Calculated properties

* FeB-type lanthanum monosilicide, (010) slab, 8.0 Å film: DFT (r2SCAN) work function 2.8 eV
* InAlP2 (Cm): DFT (r2SCAN) (remark: doubtful) mean electron mass 0.36 m_e
* rock-salt lithium chloride: DFT (PBE) calculated band gap 6.5 eV; vs experiment: band gap = 9.4 eV (NaCl structure)
* Ga2BP3 (Cc), neutral P vacancy (site 3 of 3), 36-atom cell, from the pure elements: DFT-LDA defect formation energy 3.8 eV
* InBNP (R3m): DFT (PBEsol) (remark: doubtful: it includes the strain energy of another functional's geometry) energy of formation -0.3 eV/atom
* Fe4Co (C2/m), (001) surface, 10.3 Å film: WC (remark: doubtful: it includes the strain energy of another functional's geometry) surface energy 3.9 J/m2
* In3Ga2P5 (indium gallium phosphide) (Imm2): DFT-LDA energy of formation -0.3 eV/atom
* CrAu4 (I4/m), (110) surface, 9.2 Å film: DFT (PBE) mean distance to the nearest neighbour 2.806 Å, distance between the film's outermost nuclei 8.021 Å, shortest distance between two atoms 2.763 Å
* GeS (R3m), (11-20) surface, 16.9 Å film: BLYP ionization energy 4.4 eV; vs experiment: GeS (orthorhombic layered, Pnma): ionisation energy = 5.74 eV (XPS)
* SnSiC2 (P3m1), neutral C vacancy (next to 1 Si), 32-atom cell, from the pure elements: DFT (PBEsol) defect formation energy 0.8 eV
* Ta-Mo compound TaMo (Cmmm), (010) slab, 7.0 Å film: DFT-LDA density of states within about 0.2 eV of the Fermi level 1.035 states/eV per atom
* EuZn2PAs (P3m1): SevenNet-l3i5 (machine-learned potential) energy of formation -0.7 eV/atom
* Li4RhH4 (I4/m), (001) surface, 8.0 Å film: revPBE work function 2.9 eV
* sodium nitrite (Imm2), (110) slab, 11.9 Å film: DFT (PBEsol) ionization energy 5.7 eV
* SnSiO4 (Cmmm), (010) slab, 13.0 Å film: PBEsol+D3 electron affinity 6.0 eV
* mercury telluride (F-43m), (110) slab, 4.7 Å film: DFT (PBE) mean distance to the nearest neighbour 2.789 Å, distance between the film's outermost nuclei 2.840 Å, shortest distance between two atoms 2.789 Å
* Ru-Ga-Bi compound Ru2GaBi (P21): PET-OMat-S (machine-learned potential) energy of formation 0.2 eV/atom
* K2LaScNb4O12 (I4/mmm): DFT (PBE) density of states within about 0.4 eV of the Fermi level 0.415 states/eV per atom
* TaNO (C2/m), (001) surface, 19.2 Å film: DFT (PBE) electron affinity 4.2 eV
* Na3LiAgCl3Br2 (Imm2), (100) slab, 7.9 Å film: hybrid DFT (HSE06) calculated band gap 4.0 eV
* CaCoSi2O6 (C2/c): PBE+U volume 11 Å³/atom; vs experiment: volume = 11.09 Å³/atom (diffraction)
* CsW3O9 (cesium tungsten oxide) (P6/mmm), point defect V_{W}^×, 26-atom cell: DFT (PBEsol) mean outward shift of the defect site's first shell of neighbours 0.394 Å, largest shift of a host atom 0.756 Å
* Hf2ZrCN2 (Imm2), point defect V_{C}^×, 30-atom cell, from the pure elements: DFT (PBE) defect formation energy 1.9 eV
* Ge2SSe (Cm), point defect V_{Ge}^× (site 2 of 2), 36-atom cell, from the pure elements: DFT (PBE) (remark: doubtful: it includes the strain energy of another functional's geometry) defect formation energy 0.3 eV
* HfTiB2 (hafnium titanium boride) (Pmn21): DFT (PBEsol) energy of formation -0.8 eV/atom
* GeSSe (P2/m), atomically thin sheet, 3 layers: DFT (r2SCAN) ionization energy 5.9 eV
* zinc-blende SiGe (F-43m), neutral Ge-on-Si antisite, 32-atom cell, Si-rich: DFT (r2SCAN) (remark: doubtful: it includes the strain energy of another functional's geometry) defect formation energy -0.1 eV
* Sc4InAl2GaN8 (P2/m): DFT (PBEsol) energy of formation -1.2 eV/atom
* diamond cubic silicon, (001) slab, 8.2 Å film, hydrogen-capped: HSE06@PBE electron affinity 3.4 eV
* CsRbAg4I6 (cesium rubidium silver iodide) (Amm2): DFT (PBEsol) mean electronic relative permittivity 4.330, long-wavelength refractive index (mean over directions) 2.081
* YCo4B (P6/mmm): DFT (PBE) density of states within about 0.4 eV of the Fermi level 1.126 states/eV per atom, spin polarisation near the Fermi level -50.16 %, largest spin moment on one atom 1.504 μB; vs experiment: ordered moment = 1.6 μB (powder, for Co, neutron diffraction)
* half-Heusler TiPtGe (F-43m), (110) surface, 8.4 Å film: hybrid DFT (HSE06) (remark: doubtful: the step to a band edge, which was taken from another method's bands, may not hold here) ionization energy 4.4 eV